ordered ZnS0.6Te0.3Se0.1 (P1) by PBEsol → mean atomic volume 21.9 A^3/atom
ordered Mg0.6Zn0.4O (I4/mmm) by PBE → mean atomic volume 9.8 A^3/atom
W-Co compound WCo2 (Fd-3m) by r2SCAN (remark: doubtful) → mean atomic volume 12.3 A^3/atom
GeIn2O7Si (Cm) by SevenNet-l3i5+D3(BJ) (machine-learned potential) → mean atomic volume 12.7 A^3/atom
Ge2O2S4Sn (P1) by PBE → mean atomic volume 22.8 A^3/atom
ordered In0.75Al0.25Sb (Pmm2) by MACE-MPA-0 (machine-learned potential) → mean atomic volume 34.4 A^3/atom
Ge5MoSiW2 (C2) by LDA → mean atomic volume 14.3 A^3/atom
ordered GaTe0.5S0.5 (P-6m2) by PBE+D3(BJ) → mean atomic volume 25.7 A^3/atom
ordered AlP0.5As0.5 (P3m1) by PET-MAD-S 1.6 (machine-learned potential) → mean atomic volume 21.7 A^3/atom
beta-AuSe by PET-OMAD-S (machine-learned potential) → mean atomic volume 22.3 A^3/atom; vs measured: volume 23.02 Å³/atom (diffraction)
Cd4TeS3 (P-43m) by Stillinger-Weber (force field) → mean atomic volume 27.0 A^3/atom
ordered AlSb0.75As0.25 (P-43m) by MACE-MPA-0 (machine-learned potential) → mean atomic volume 28.1 A^3/atom